First-principles data

* iron pyrite (FeS2): B3LYP site-resolved spin magnetic moment of Fe 0.00 μB
* α-MgH2 [P42/mnm]: r2SCANh ΔHf -0.27 eV/atom; vs experiment: formation enthalpy = -74.7 kJ/mol (from hydrogen absorption/desorption, DSC and Sieverts)
* Cd4As2Br3 [Pa-3]: BEEF-vdW length of lattice vector a 13.064 Å; vs experiment: a = 12.625 Å (150 K, diffraction)
* skutterudite IrSb3: r2SCAN+rVV10, corrected for spin-orbit coupling ΔHf -0.38 eV/atom; vs experiment: formation enthalpy = -182 kJ/mol (powder, high-temperature direct synthesis calorimetry)
* defect chalcopyrite CdIn2Te4, structure from r2SCAN with the rVV10 vdW correction: CAM-B3LYP computed minimum direct band gap 3.94 eV; vs experiment: smallest direct gap = 1.25 eV (293 K, unpolarized, optical absorption)
* chalcopyrite AgGaSe2 [I-42d, #122]: optB88-vdW C33 60.7 GPa, C44 16.1 GPa, C66 24.7 GPa; vs experiment: C33 = 70.7 GPa (inelastic neutron scattering), C44 = 21.2 GPa (inelastic neutron scattering), C66 = 24.7 GPa (inelastic neutron scattering)
* FeGe2 [I4/mcm, #140]: optB86b-vdW (remark: in its own antiferromagnetic order) net magnetization 0.00 μB per atom
* pyrite-type RhSe2 [Pa-3, #205]: r2SCAN+D4 length of lattice vector a 6.026 Å; vs experiment: a = 6.002 Å (pyrite, 66.7 at.% Se, X-ray powder diffraction)